| compound | symmetry | system | experiment | functional | remark | highest optical phonon frequency at Γ [cm⁻¹] |
|---|---|---|---|---|---|---|
| In2Ge2ScGaTe6 | #5 | - | - | PBEsol | without LO-TO splitting | 195 |
| Ti5Ga | #65 | +3% axial strain along [001] at fixed cross-section | - | PBEsol | without LO-TO splitting | 247 |
| alpha-magnesium sulphate | - | - | MgSO4 (Pnma): highest zone-centre phonon = 1256 cm⁻¹ (powder, Raman spectroscopy) | PBEsol | without LO-TO splitting | 1251 |
| LiNbO3-type ZnGeO3 | R3c | -1% uniaxial strain along [11-20] | - | r2SCAN | without LO-TO splitting | 756 |
| ordered GaSe0.5S0.5 | #156 | - | GaSe0.5S0.5 (alloy, layered hexagonal, P63/mmc): highest zone-centre phonon = 340 cm⁻¹ (Raman spectroscopy) | BEEF-vdW | without LO-TO splitting | 321 |
| SnSi5C6 | #115 | - | - | GFN1-xTB (tight binding) | without LO-TO splitting | 793 |
| Cd2PbS2Te | I-4m2 | on the lattice of Cd2HgS2Te | - | PBEsol | without LO-TO splitting | 283 |
| rock-salt ZnS | Fm-3m | - | ZnS (F-43m): highest zone-centre phonon = 276.9 cm⁻¹ (inelastic neutron scattering at room temperature) | r2SCAN | doubtful; without LO-TO splitting | 83 |
| Ba4N2Se | #63 | - | - | PBEsol | without LO-TO splitting | 409 |
| BeCu2BrCl3 | #8 | under biaxial strain of -2.4% in the (010) plane, other dimensions fixed | - | PBEsol | without LO-TO splitting | 561 |
| Ta2CrFe | Fm-3m | - | - | r2SCAN | without LO-TO splitting | 302 |
| CaRhNiGe2 | #119 | - | - | PBEsol | without LO-TO splitting | 271 |
| InGa5Sb6 | R3 | +2% biaxial strain in the (0001) plane, other dimensions held | - | PET-OMAD-S (machine-learned potential) | without LO-TO splitting | 200 |
| NbVW2 | Fm-3m | - | - | HSE06 | without LO-TO splitting | 280 |
| CuIn3P2Se2 | #115 | - | - | r2SCAN | without LO-TO splitting | 329 |
| InAl3N4 | Pmm2 | - | - | PBEsol | without LO-TO splitting | 732 |
| AlSb | F-43m | +0.8% biaxial strain in the (110) plane | unstrained AlSb (F-43m): highest zone-centre phonon = 319 cm⁻¹ (infrared reststrahlen reflectivity) | PBEsol | without LO-TO splitting | 309 |
| SrCaAsBr | #160 | - | - | r2SCAN | without LO-TO splitting | 207 |
| MgHfZnGa | Pmmm | - | - | r2SCAN | without LO-TO splitting | 299 |
| Sr2IrCd | #8 | under biaxial strain of +2.25% in the (001) plane, other dimensions fixed | - | PBEsol | without LO-TO splitting | 161 |
| Na7SbO6 | R3 | - | - | PBEsol | without LO-TO splitting | 573 |
| MnNiF6 | #148 | - | - | PET-OMat-S (machine-learned potential) | without LO-TO splitting | 565 |
| ordered Ga0.75Al0.25P0.25As0.75 | #25 | - | - | r2SCAN+D4 | without LO-TO splitting | 425 |
| ordered Ba0.5Sr0.5F | #166 | (0001) biaxial strain, ε = -1.5% | - | PBEsol | without LO-TO splitting | 281 |
| ordered WS1.5Te0.5 | #156 | +2% axial strain along [11-20] at fixed cross-section | - | r2SCAN+D3(BJ) | without LO-TO splitting | 421 |
| ramsdellite TiO2 | Pnma | at 5 GPa | TiO2 (rutile, P42/mnm) at ambient pressure: highest zone-centre phonon = 826 cm⁻¹ (single crystal, B2g mode) | PET-OMAD-S (machine-learned potential) | without LO-TO splitting | 884 |
| CsNa2BiBr6 | #146 | - | - | r2SCAN+D4 | without LO-TO splitting | 172 |
| ordered In0.25Al0.75P0.25As0.75 | #25 | uniaxial strain ∥ [010]: -3% | - | r2SCAN | without LO-TO splitting | 432 |
| AgAuCuNbTe4 | P222 | - | - | PET-MAD-S 1.6 (machine-learned potential) | without LO-TO splitting | 240 |
| Ca4Pt | P2/m | - | - | r2SCAN | without LO-TO splitting | 212 |
| YRuGa | #189 | - | - | PET-OMat-S (machine-learned potential) | without LO-TO splitting | 250 |
| ordered KGa0.5Al0.5O2 | #10 | - | - | HISS+SOC | without LO-TO splitting | 627 |